We ran DFT-PBEsol on KCuH2 in C2/m (+2% strain applied along the [001] axis) and found that its lattice parameter along the a axis is 11.09 Å, its length of lattice vector b is 4.615 Å, its lattice parameter c is 5.719 Å, its density is 2.767 g/cm3, its average distance from each atom to its closest neighbor is 1.995 Å and its minimum first-shell distance around H is 1.697 Å.

When FrRb3Br4 in Cmmm is calculated with hybrid DFT (HSE06), the lattice parameter along the a axis is 10.08 Å, the length of lattice vector b is 14.23 Å, the lattice parameter c is 5.025 Å, the density is 3.681 g/cm3 and the average distance from each atom to its closest neighbor is 3.512 Å.

We ran DFT (r2SCAN) on ScZrRhCu in F-43m (at 12 GPa) and found that its lattice parameter along the a axis is 6.342 Å, its density is 7.882 g/cm3, its average distance from each atom to its closest neighbor is 2.746 Å, its minimum first-shell distance around Zr is 2.746 Å, its maximum first-shell Zr–neighbour separation r_max is 2.746 Å and its ΔV/V is -7.264 %.

When BiSb3Te6 in Pm is calculated with rVV10, the lattice parameter along the a axis is 7.653 Å, the length of lattice vector b is 4.414 Å, the lattice parameter c is 10.59 Å, the density is 6.410 g/cm3, the average distance from each atom to its closest neighbor is 3.082 Å and the interaxial angle β in the conventional cell is 103.9 °.

When HfSSe in P3m1 is calculated with r²SCAN+D3(BJ), the lattice parameter along the a axis is 3.589 Å, the lattice parameter c is 25.52 Å, the density is 6.756 g/cm3 and the average distance from each atom to its closest neighbor is 2.612 Å.

When Ba3Lu4O9 in R3 is calculated with DFT (r2SCAN), the lattice parameter along the a axis is 5.999 Å, the lattice parameter c is 24.87 Å, the density is 8.071 g/cm3 and the average distance from each atom to its closest neighbor is 2.270 Å. Experiment gives it a = 6.03, c = 24.753 Å.

We ran DFT (r2SCAN) on Li7TaO6 in R3 (-2.4% uniaxial strain along [0001]) and found that its lattice parameter along the a axis is 5.556 Å, its lattice parameter c is 14.22 Å, its density is 4.265 g/cm3, its average distance from each atom to its closest neighbor is 1.914 Å, its minimum first-shell distance around O is 1.855 Å and its maximum first-shell O–neighbour separation r_max is 2.065 Å.

When Ag2CdSnSTe3 in Cm (-1% strain applied along the [010] axis) is calculated with DFT (r2SCAN), the lattice parameter along the a axis is 8.781 Å, the length of lattice vector b is 8.880 Å, the lattice parameter c is 7.725 Å, the density is 5.730 g/cm3, the average distance from each atom to its closest neighbor is 2.616 Å and the minimum first-shell distance around S is 2.468 Å.

We ran DFT (r2SCAN) on GaAl5P5As in Cm ((001) biaxial strain, ε = +1%) and found that its lattice parameter along the a axis is 17.13 Å, its length of lattice vector b is 3.936 Å, its lattice parameter c is 7.756 Å, its density is 2.837 g/cm3, its average distance from each atom to its closest neighbor is 2.382 Å and its minimum first-shell distance around As is 2.438 Å.

We ran DFT (r2SCAN) on Cu3AsSe4 in P-43m (at 0.5 GPa) and found that its lattice parameter along the a axis is 5.544 Å, its density is 5.667 g/cm3 and its average distance from each atom to its closest neighbor is 2.389 Å. In experiments on Cu3AsSe4 (sphalerite) at ambient pressure, the density is 5.61 g/cm³ (experimental).

We ran DFT (r2SCAN) on Ba2RhPd in R3m (+2.25% strain applied along the [1-100] axis) and found that its lattice parameter along the a axis is 4.556 Å, its lattice parameter c is 26.05 Å, its density is 5.241 g/cm3, its average distance from each atom to its closest neighbor is 2.929 Å, its minimum first-shell distance around Ba is 3.262 Å and its maximum first-shell Ba–neighbour separation r_max is 3.361 Å.

We ran r²SCAN+D3(BJ) on TiMo3S6Te2 in P3m1 and found that its lattice parameter along the a axis is 3.295 Å, its lattice parameter c is 25.45 Å, its density is 5.437 g/cm3, its average distance from each atom to its closest neighbor is 2.467 Å, its minimum first-shell distance around S is 2.411 Å and its maximum first-shell S–neighbour separation r_max is 2.432 Å.